formula & symmetry & system & theory & remark & result & experiment \\
\hline
ordered K$_{0.5}$Na$_{0.5}$ZnF$_3$ & #225 & -3% uniaxial strain along [001] & HSE06@PBE & - & computed E$_g$ 5.82 eV & - \\
VWSe$_4$ & #187 & -2.25% uniaxial strain along [1-100] & vdW-DF-cx & - & density of states within about 0.2 eV of the Fermi energy 0.257 states/eV per atom; DOS spin polarization near E$_F$ -26.35 %; highest spin magnetic moment among all atomic sites 0.935 Bohr magnetons & - \\
ordered In$_{0.6}$Ga$_{0.2}$Al$_{0.2}$P & #44 & +3.6% shear strain between [100] and [010] & AM05 & - & directional harmonic mean hole mass ⟨1/m$_h$*⟩⁻¹ 0.200 m_0 & - \\
CuS & P42/mmc & at 10 GPa & DFT-PBE & without LO-TO splitting & highest Γ-point phonon frequency 374 cm-1 & CuS (P63/mmc): highest zone-centre phonon 475 cm⁻¹ (film, Raman spectroscopy) \\
Sc$_2$YAs$_3$ & #123 & - & PET-MAD-S 1.6 (machine-learned potential) & without LO-TO splitting & highest Γ-point phonon frequency 258 cm-1 & - \\
NbC & P63/mmc & on the lattice of NbN & DFT-PBEsol & - & Debye temperature derived from elastic moduli 671.8 K & unstrained NbC (NaCl type, Fm-3m): Debye temperature 740 K (from elastic constants) \\
rock-salt GaN & - & -4.5% biaxial strain in the (001) plane, other dimensions held & DFT-PBE & - & strain energy 69.80 meV/atom; mean in-plane stress σ$_∥$ (positive = tensile) -28.91 GPa & - \\
ordered Hf$_{0.5}$Ti$_{0.5}$IrSi$_2$ & #6 & at 3 GPa & DFT-PBEsol & - & density of states within about 0.2 eV of the Fermi energy 0.544 states/eV per atom & - \\